Calculated properties

3R-MoSSe, two-dimensional (2D) nanosheet, N = 3 layers / rVV10 / theoretical band gap: 0.00 eV; vs observed: MoSSe (Janus 1H monolayer, P3m1): optical gap = 1.75 eV (monolayer, 77 K, photoluminescence)
tetragonal YOH in P4/nmm / r²SCAN+rVV10 (remark: doubtful: it includes the strain energy of another functional's geometry) / E_form: -2.57 eV per atom
trigonal Sn2S3Se in P3m1, phosphorus-on-sulfur substitution (P_S) (site 1 of 3), site fraction 1/12 / PBE+D3(BJ) / lattice constant a: 3.740 Å / c-axis lattice parameter: 11.23 Å / average distance from the impurity site to the 3 nearest atoms: 2.598 Å / lattice volume change on a per-atom basis: -2.509 %
MgO(110), film thickness 11.9 Å / HSE06@PBE / ionization potential: 5.99 eV; vs observed: MgO (Fm-3m): ionisation energy = 6.7 eV (MIES)
BiSb3Se3Te3 in Cm, sheet, 1 layer / PBE+D3(BJ) / cleavage energy E_cl: 0.41 J m-2
Ru2Al3, (001) film, about 7 Å thick, with Ge for the outermost Al / PBE / theoretical band gap: 0.00 eV
IrNiSi2 in Pmn21, (100) surface, 3.5 Å film / PBE / WF: 4.55 eV
hexagonal In2GaAlO6 in P-6m2, phosphorus-on-oxygen substitution (P_O) (next to 3 Al), site fraction 1/18 / PBE / M_tot per cell: 0.961 Bohr magnetons / largest local spin magnetic moment μ_spin: 0.281 Bohr magnetons
InGaBi2 in R3m, Se substituting for Bi (next to 3 Ga and 1 In), 25% Se / LDA / lattice constant a: 4.570 Å / c-axis lattice parameter: 21.56 Å / average distance from the impurity site to the 4 nearest atoms: 2.671 Å / lattice volume change on a per-atom basis: -3.755 %
triclinic Li3Ga2AlS3O3 in P1 / PBEsol / electron effective mass m*: 0.83 m_0
rhombohedral CaCN2(11-20) in R-3m, film thickness 5.6 Å / PBE0@PBE / theoretical E_g^dir: 4.477 eV
rhombohedral MnBi2Te4 in R-3m, two-dimensional (2D) nanosheet, N = 2 layers / r²SCAN+D3(BJ) / ionization potential: 4.96 eV
α-ZrSi in Pnma, (010) surface, 9.5 Å film / PBE / surface energy γ: 1.78 J m-2
rhombohedral Ba3SrSi8 in R32, neutral silicon vacancy defect (v_Si) (site 1 of 2), 24-atom supercell / PBE+D3(BJ) / M_tot per cell: 0.008 Bohr magnetons / largest local spin magnetic moment μ_spin: 0.001 Bohr magnetons
HfSi, (10-10) slab, approximately 13 Å thick / RPBE / electronic DOS in a window of about ±0.2 eV centered on the Fermi energy: 0.261 states/eV per atom
SrAl2B2O7 in R32, neutral O vacancy (2-fold site), 36-atom cell, from the pure elements / revTPSS (remark: doubtful: it includes the strain energy of another functional's geometry) / formation energy: 5.44 eV